DFT results

Compound & Space group & System & experimental value & Functional & Remark & Calculated min. direct gap [eV] \\
\hline
GaInN2 & Pmc21, no. 26 & - & In0.5Ga0.5N (alloy, wurtzite, P63mc): band gap = 1.75 eV (film, 295 K, optical absorption) & HSE06@PBE & - & 1.377 \\
rutile GeO2(100) & - & 4.4 Å thin film & bulk GeO2 (rutile, P42/mnm): band gap = 4.68 eV (10 K, optical absorption) & DFT (PBEsol) & - & 2.801 \\
AlGaN2(11-20) & R3m, no. 160 & 7.9 Å thin film & - & HSE06@PBE & - & 3.055 \\
AgSe2Y(11-20) & P3m1, no. 156 & 8.3 Å thin film & - & HSE06@PBE & - & 2.780 \\
alpha-quartz BeF2 & - & - & - & PBE0@PBE & - & 11.78 \\
galena (PbS) & - & - & smallest direct gap = 0.41 eV (rocksalt, 300 K) & hybrid DFT (HSE06) & - & 0.984 \\
Al2NP(11-20) & R3m, no. 160 & 3.5 Å thin film & - & hybrid DFT (HSE06) & - & 3.732 \\
orthorhombic tridymite (O2Si) & C2221, no. 20 & (110) slab, 13.2 Å thin film & bulk O2Si (P42/mnm): optical gap = 8.75 eV (single crystal, 290 K, optical absorption threshold) & HSEsol & - & 3.129 \\
O5TaV(010) & P21/m, no. 11 & 7.4 Å thin film & - & hybrid DFT (HSE06) & - & 3.189 \\
H6Na2O6Sn & R-3, no. 148 & two-dimensional (2D) nanosheet, 1L & - & PBE0@PBE & - & 6.406 \\
2H-Te2W & - & two-dimensional (2D) nanosheet, 3L & - & rev-vdW-DF2 & - & 1.020 \\
rock-salt BaSe(110) & Fm-3m, no. 225 & 14.1 Å thin film & bulk BaSe (NaCl type, Fm-3m): smallest direct gap = 3.66 eV (single crystal, 2 K, direct gap at X point) & DFT (PBE) & - & 1.820 \\
monoclinic NiP2 & C2/c & - & band gap = 0.5 eV (monoclinic, polycrystal, thermal gap, extrapolated to 0 K, resistivity versus temperature) & DFT (PBE) & doubtful: the k-points may have missed a band edge, or a crossing of bands & 0.425 \\
MgO2Zn & P3m1, no. 156 & - & MgO2Zn (alloy, P63mc): band gap = 4.5 eV (film) & DFT-LDA & - & 1.612 \\
orthorhombic BaF2 & Pnma & (001) surface, 4.0 Å film & bulk BaF2 (fluorite, Fm-3m): smallest direct gap = 11.0 eV (single crystal, Γ15-Γ1 interband transition, above exciton peak, reflection spectra) & DFT (PBE) & - & 6.410 \\
CdClNZn(11-20) & R3m, no. 160 & 3.5 Å thin film & - & PBE+D3 & - & 2.227 \\
AlN4ScY2 & R3m, no. 160 & - & - & DFT (PBE) & - & 1.201 \\
α-GeSe & Pnma, no. 62 & - & smallest direct gap = 1.15 eV (single crystal, room-temperature absorption) & DFT-LDA & - & 0.527 \\
Si2Sn(100) & I-4m2, no. 119 & H-terminated 4.1 Å slab & - & PBE0@PBE & - & 2.780 \\
zinc-blende SiGe & F-43m & (110) surface, 15.8 Å film, hydrogen-capped & - & PBE0@PBE & - & 2.217 \\
HgTe2Zn(11-20) & R3m, no. 160 & 4.5 Å thin film & - & DFT (PBE) & - & 1.679 \\
HgSe & - & slab model of the (110) surface, approx. thickness 9 Å, S instead of the outermost Se & - & hybrid DFT (HSE06) & - & 1.298 \\
zinc-blende GaN(110) & - & 11.3 Å thin film & bulk GaN (zincblende, F-43m): band gap = 3.23 eV (direct, modulated photoreflectance) & HSE06@PBE & - & 2.837 \\
BiSbSeTe2 & R3m, no. 160 & two-dimensional (2D) nanosheet, 2L & - & PBE0@PBE & - & 1.174 \\